Simulation summary

1. GaAl3N3As (Cm), at 6 GPa: GGA-PBEsol volume 12.8 Å³ per atom
2. MgCd2Se3 (P-3m1): r²SCAN volume 22.2 Å³ per atom
3. SnGe2 (P-3m1), +1% biaxial strain in the (0001) plane: GGA-PBEsol volume 27.1 Å³ per atom
4. Pb2AlTaO6 (Fm-3m), pressurized to 6 GPa: SevenNet-0 (machine-learned potential) volume 12.0 Å³ per atom
5. tetragonal Fe2B (I4/mcm), at 4 GPa: GGA-PBEsol volume 8.5 Å³ per atom; vs experiment: Fe2B (I4/mcm) at ambient pressure: volume 9.24 Å³/atom (diffraction)
6. LaPtSi (I4_1md), -0.5% (001) biaxial strain: SCAN+rVV10 volume 21.6 Å³ per atom
7. CaYIr4 (F-43m), +2% biaxial strain in the (001) plane: GGA-PBEsol volume 17.8 Å³ per atom
8. CsMgAgS2 (Cmme): PET-OMAD-S+D3(BJ) (machine-learned potential) volume 24.5 Å³ per atom